{"compound": "TiMoC", "space_group": "R3m", "method": "SevenNet-0 (machine-learned potential)", "E_form [eV atom⁻¹]": -0.54}
{"compound": "Hf3Zr3AlGe", "space_group": "R-3", "system": "same cell size and shape as Hf3Zr3AlSn", "method": "r²SCAN", "calculated band-gap energy [eV]": 0.00}
{"compound": "BAlN2", "space_group": "Cm", "method": "RPBE", "calculated band-gap energy [eV]": 4.30}
{"compound": "MoGa7", "space_group": "Fm-3m", "method": "GGA-PBEsol", "calculated band-gap energy [eV]": 0.00}
{"compound": "MnCuB8", "space_group": "C2/m", "method": "GGA-PBEsol", "minimum first-shell distance around Cu [angstrom]": 2.034, "d_max from Cu to its first coordination shell [angstrom]": 2.342}
{"compound": "ordered Zr0.2Ti0.8N", "space_group": "I4/m", "system": "(001) biaxial strain, ε = -1%", "method": "r²SCAN", "out-of-plane strain ε⊥ for the (001) orientation [%]": 0.426}
{"compound": "PtFeNi2", "space_group": "Pmmm", "method": "MACE-MPA-0 (machine-learned potential)", "remark": "not the ground state", "polycrystalline shear modulus in the Voigt-Reuss-Hill approximation [GPa]": 78.89, "E_VRH [GPa]": 209.0, "maximum zone-centre phonon frequency ω_max of the modelled cell [1/cm]": 227.0, "isotropic Poisson ratio (VRH)": 0.325, "longitudinal acoustic velocity (polycrystalline average) [km/s]": 4.994, "transverse sound velocity vt of the polycrystalline aggregate [km/s]": 2.545}
{"compound": "Sc2YAlN4", "space_group": "Cm", "method": "GGA-PBEsol", "reciprocal of the direction-averaged inverse hole effective mass [m₀]": 0.468, "polycrystalline shear modulus in the Voigt-Reuss-Hill approximation [GPa]": 122.2, "E_VRH [GPa]": 300.0}
{"compound": "HfGeSi2O8", "space_group": "P3m1", "method": "GGA-PBEsol", "atomic volume [Å3/atom]": 20.7}
{"compound": "BaSr2Ti3O9", "space_group": "P4/mmm", "system": "+3% uniaxial strain along [110], other dimensions held", "method": "LDA", "reciprocal of the direction-averaged inverse hole effective mass [m₀]": 1.152}
{"compound": "zircon-type ScPO4", "system": "(001) biaxial strain, ε∥ = +1%, ε⊥ = 0", "method": "HSE06", "calculated band-gap energy [eV]": 6.63, "experimental value": "unstrained ScPO4 (I41/amd): optical gap = 7.5 eV (powder, exciton peak in VUV luminescence excitation spectrum)"}
{"compound": "InCu3O2", "space_group": "R-3m", "system": "+2.4% biaxial strain in the (0001) plane", "method": "GGA-PBEsol", "unit-cell parameter a [angstrom]": 5.872, "lattice parameter c [angstrom]": 9.429, "volumetric mass density [g/cm3]": 5.971, "⟨dNN⟩ [angstrom]": 1.933, "minimum first-shell distance around In [angstrom]": 2.460, "d_max from In to its first coordination shell [angstrom]": 2.460}